Computed values

When Ga2Al2As3Sb (Cmm2) (+1% uniaxial strain along [010]) is calculated with MN15, the volume per atom is 24.1 Å³ per atom.
We ran WC on tetragonal AgGaSe2 (P-4m2) ([110] axis strained uniaxially by +2.4%) and found that its volume per atom is 24.6 Å³ per atom. In the lab, unstrained AgGaSe2 (I-42d) shows a volume of 24.26 Å³/atom (diffraction).
We ran DFT (r2SCAN) on orthorhombic Cu2ZnGeS2Te2 (Fmm2) (at 4 GPa) and found that its volume per atom is 21.4 Å³ per atom.
When D019 Fe3Ga (P63/mmc) (-0.8% biaxial strain in the (10-10) plane) is calculated with hybrid DFT (HSE06) (remark: doubtful), the volume per atom is 12.9 Å³ per atom. When unstrained Fe3Ga (Pm-3m) is measured, the volume is 12.45 Å³/atom (diffraction).
When rhombohedral MgSnO3 (R3c) is calculated with PET-OMAD-S (machine-learned potential), the volume per atom is 11.2 Å³ per atom.
We ran HSE03 on Ba2CuAl7 (P-4m2) and found that its volume per atom is 23.0 Å³ per atom.
When Zr4GaC2S (P-6m2) is calculated with SevenNet-0 (machine-learned potential), the volume per atom is 16.6 Å³ per atom.
We ran PET-OMAD-S (machine-learned potential) on B3 BeTe and found that its volume per atom is 22.1 Å³ per atom.
We ran DFT (r2SCAN) on hexagonal Lu2TeSeH2 (P-6m2) and found that its volume per atom is 16.9 Å³ per atom.
When cubic CaAlNi4 (F-43m) is calculated with PET-OMat-S (machine-learned potential), the volume per atom is 13.7 Å³ per atom.
We ran DFT (PBEsol) on orthorhombic HfScRh2Cu2Si4 (C222) and found that its volume per atom is 14.5 Å³ per atom.
When rhombohedral ordered In0.2Ga0.8P0.4Sb0.6 (R3m) is calculated with DFT (r2SCAN), the volume per atom is 26.4 Å³ per atom.
We ran DFT (r2SCAN) on ThSi2-type YSi2 (I41/amd) (+1% biaxial strain in the (001) plane) and found that its volume per atom is 19.3 Å³ per atom. Experiment gives unstrained YSi2 (P6/mmm) a volume of 17.53 Å³/atom (diffraction).
We ran DFT (PBEsol) on rhombohedral CoNi2Ag (R-3m) and found that its volume per atom is 12.1 Å³ per atom.
When monoclinic CsSnF2Br (Cm) ([010] axis strained uniaxially by -0.75%) is calculated with PBEsol+D3(BJ), the volume per atom is 27.0 Å³ per atom.
We ran DFT (r2SCAN) on orthorhombic AgTaPt2 (Pmm2) and found that its volume per atom is 16.1 Å³ per atom.
We ran DFT (PBEsol) on Ca4Au4Sb3As (Imm2) and found that its volume per atom is 24.0 Å³ per atom.
We ran hybrid DFT (HSE06) on tetragonal ScNbGe (P4/nmm) and found that its volume per atom is 18.9 Å³ per atom.
We ran DFT (r2SCAN) on InGa4P2As3 (R3m) (at 3 GPa) and found that its volume per atom is 22.0 Å³ per atom.
When orthorhombic ordered Zn0.2Cd0.8Se0.2Te0.8 (Imm2) is calculated with DFT (PBEsol), the volume per atom is 31.6 Å³ per atom.
We ran rVV10 on O1-NiO2 ([1-100] axis strained uniaxially by +1.6%) (remark: doubtful: it relaxed to a cell whose proportions differ from the given one's by over 8%) and found that its volume per atom is 10.0 Å³ per atom.
We ran DFT (PBEsol) on rhombohedral RbN3 (R-3m) and found that its volume per atom is 23.1 Å³ per atom.
We ran DFT (PBEsol) on chalcopyrite MgSiAs2 and found that its volume per atom is 23.3 Å³ per atom.
We ran GAM on orthorhombic CdHg2Te2Se (Cmc2_1) and found that its volume per atom is 36.8 Å³ per atom.
When monoclinic CO2 (C2) is calculated with SevenNet-l3i5 (machine-learned potential), the volume per atom is 9.5 Å³ per atom. In experiments on CO2 (Pa-3), the volume is 14.82 Å³/atom (150 K, diffraction).
We ran optB88-vdW on MgZr2Rh (P4mm) and found that its volume per atom is 19.6 Å³ per atom.
We ran r²SCAN-L on tetragonal Ti2CuNi3Al2 (P-4m2) and found that its volume per atom is 12.8 Å³ per atom.
When tetragonal MgIn2Se4 (I-42m) is calculated with hybrid DFT (HSE06), the volume per atom is 28.9 Å³ per atom.
We ran SevenNet-0+D3(BJ) (machine-learned potential) on MgLu2GeO6 (R3) and found that its volume per atom is 11.2 Å³ per atom.
We ran r²SCAN+SOC on orthorhombic Cu2SnTe3 (Imm2) (ε_biax = +3% in the (010) plane) and found that its volume per atom is 29.9 Å³ per atom.
When tetragonal Ag5PdSn2 (I4/mmm) is calculated with DFT (r2SCAN), the volume per atom is 18.3 Å³ per atom.
We ran r²SCAN+rVV10 on tetragonal Pb6HgSe7 (I4/mmm) and found that its volume per atom is 28.2 Å³ per atom.